First-principles data

Within vdW-DF, the (11-20) rhombohedral C1 N1 Ti2 surface [R-3m] (6.1 Å slab) is found to have a calculated band gap of 0.0 eV.
the (11-20) rhombohedral Hg1 S2 Ta1 surface [R-3m] (6.6 Å slab) was studied in GGA-PBEsol, where its calculated band gap equals 0.0 eV.
Ba2SeSO6 [Pm] was studied in HSE06@PBE, where its calculated band gap equals 5.2 eV.
Within PBE+D3, β-brass (CuZn) [Pm-3m] is found to have a calculated band gap of 0.0 eV. As measured, it has a band gap of 0 eV (metallic, no gap).
delafossite PdCoO2 [R-3m] was studied in DFT-LDA, where its calculated band gap equals 0.0 eV. As measured, PdCoO2 (R-3m) has a band gap of 0 eV (delafossite, metallic, no gap).
orthorhombic As3 Ga2 In1 [Imm2] was studied in HSE03, where its calculated band gap equals 0.7 eV.
trigonal Ca2 Ni5 Zn5 [P-3m1] was studied in RPBE, where its calculated band gap equals 0.0 eV.
A sheet of CdI2-type magnesium diiodide [P-3m1] (3-layer stack) was studied in HSE06@PBE, where its calculated band gap equals 4.6 eV.
Within HSE06 hybrid DFT, monoclinic Ge5 S1 Se1 Te3 [Cm] is found to have a calculated band gap of 0.9 eV.
Within r²SCAN+rVV10, a (100) film of RuO2 (ruthenia) (around 9 angstroms thick, outermost oxygen swapped out for sulfur) is found to have a calculated band gap of 0.0 eV.
Within revPBE, the (010) surface of MgZn2O3 [Imm2] (19.4 Å film) is found to have a calculated band gap of 1.6 eV. Experimentally, MgZn2O3 (alloy, P63mc) has a band gap of 3.99 eV (film, optical transmission).
Within DFT-LDA, the (10-10) surface plane of trigonal PdTe2 (palladium ditelluride) [P-3m1] (14.0 Å slab) is found to have a calculated band gap of 0.0 eV. In the lab, bulk PdTe2 (P-3m1) shows a band gap of 0 eV (a metal, no gap).
the (110) tetragonal zircon bismuth vanadium tetraoxide surface [I41/amd] (10.5 Å slab) was studied in GGA-PBE, where its calculated band gap equals 2.5 eV.
The (100) surface of Ti2IrNiGe2 [Pmn21] (3.9 Å film) was studied in r2SCAN meta-GGA, where its calculated band gap equals 0.0 eV.
the (10-10) trigonal As1 Ga6 P2 Sb3 surface [P31m] (18.7 Å slab) was studied in DFT-LDA (remark: doubtful: the gap is so narrow that the bands may be crossed or inverted), where its calculated band gap equals 0.1 eV.
Within HSE06 hybrid DFT, the (110) zinc-blende cadmium monosulfide surface (8.2 Å slab) is found to have a calculated band gap of 2.7 eV. In the lab, bulk CdS (sphalerite, F-43m) shows a band gap of 2.4 eV.
the (010) monoclinic Al1 Cu1 surface [P21/m] (6.8 Å slab) was studied in GGA-PBEsol, where its calculated band gap equals 0.0 eV. As measured, bulk Al1 Cu1 (C2/m) has a band gap of 0 eV (metallic, no gap).
Within GGA-PBEsol, BeCo2Si [Fm-3m] is found to have a calculated band gap of 0.0 eV.
Within HSE06 hybrid DFT, ZrMoTi6S16 [Immm] is found to have a calculated band gap of 0.0 eV.
Within GGA-PBE, a sheet of Nb2 Pd1 S3 Se3 is found to have a calculated band gap of 0.0 eV.
A sheet of Al2PBr was studied in HSEsol, where its calculated band gap equals 1.0 eV.
zinc-blende carborundum was studied in HSE06@PBE, where its calculated band gap equals 2.3 eV. When it is measured, the band gap is 2.4 eV (3C, 300 K).
Within GW (G₀W₀@PBE), monoclinic ordered Ta0.5Nb0.5N [Pc] is found to have a calculated band gap of 0.7 eV.
monoclinic ordered Si0.5Ge0.5 [Cm] was studied in GGA-PBE, where its calculated band gap equals 0.5 eV. Measurements on Si0.5Ge0.5 (alloy, amorphous) find an optical gap of 1.43 eV (film, hydrogenated a-Si,Ge:H, about 50 at.% Ge, magnetron sputtered, Tauc plot).
the (001) rock-salt potassium fluoride surface (5.4 Å slab) was studied in PBE0@PBE, where its calculated band gap equals 7.7 eV. In the lab, bulk KF (rocksalt, Fm-3m) shows a band gap of 10.7 eV.
monoclinic Al2 As4 Ga4 P1 Sb1 [C2] was studied in HSE06@PBE, where its calculated band gap equals 1.3 eV.
A sheet of monoclinic Hf2 S1 Se5 Zr1 [Cm] (2-layer stack) was studied in r²SCAN+D3(BJ), where its calculated band gap equals 0.9 eV.
Within HSE06 hybrid DFT, the (001) rock-salt stannous selenide surface [Fm-3m] (8.9 Å slab) is found to have a calculated band gap of 0.5 eV. Experimentally, bulk SnSe (phase not stated) has a band gap of 0.9 eV (indirect, bulk).
Within GGA-PBEsol, the (001) surface of rock-salt YN [Fm-3m] (12.1 Å film) (remark: doubtful: the gap is so narrow that the bands may be crossed or inverted) is found to have a calculated band gap of 0.1 eV. When bulk YN (Fm-3m) is measured, the band gap is 1.5 eV.
The (100) surface plane of orthorhombic CaSb2 (calcium diantimonide) [Cmcm] (6.8 Å slab) was studied in r2SCAN meta-GGA, where its calculated band gap equals 0.0 eV. In the lab, bulk CaSb2 (P21/m) shows a band gap of 0 eV (a metal, no gap).
Within RPBE, triclinic Re1 Sb4 [P-1] is found to have a calculated band gap of 0.0 eV.
the (10-10) trigonal Co2 Ni1 Si6 surface [P-3m1] (13.1 Å slab) was studied in DFT-LDA, where its calculated band gap equals 0.0 eV.